Calculated properties

orthorhombic CaTiO3 (Pnma, #62), (001) in-plane biaxial strain of +2% by LAK => computed smallest direct gap 2.884 eV; vs measured: unstrained CaTiO3 (orthorhombic perovskite, Pnma): smallest direct gap = 3.5 eV (Gamma-Gamma, approximate)
molybdenum vanadium sulfide MoVS4 (P-6m2, #187), (0001) in-plane biaxial strain of +1.5% by LDA (VWN) => magnetization M 0.00 μB per atom
AlB5N6 (P-6m2, #187), pressurized to 2 GPa by r2SCAN+D3(BJ) => computed smallest direct gap 4.303 eV
ilmenite-type LiNbO3 (R-3, #148) by PBE => V/N 11.6 A^3/atom; vs measured: volume = 11.26 Å³/atom (diffraction)
hafnium zirconium niobium nitride Hf4ZrNbN6 (P3m1, #156), (0001) in-plane biaxial strain of -3% by r²SCAN => unit-cell parameter a 3.089 Å, length of lattice vector c 16.09 Å, ρ_calc 12.27 g cm⁻³, mean nearest-neighbor separation 2.213 Å, minimum distance from Nb to its nearest neighbors 2.243 Å, longest Nb–X distance (X = first-shell neighbor) 2.243 Å
Ga3P2As (P3m1, #156) by GLLB-SC => directionally averaged hole effective mass (harmonic mean) 0.201 m_e
cadmium indium telluride CdIn2Te4 (Ama2, #40) by LDA (remark: doubtful: it includes the strain energy of another functional's geometry) => E_f -0.27 eV per atom
Fe-Co compound Fe7Co (P-6m2, #187) by MEAM (force field) (remark: without LO-TO splitting) => highest optical phonon frequency at Γ 292 cm-1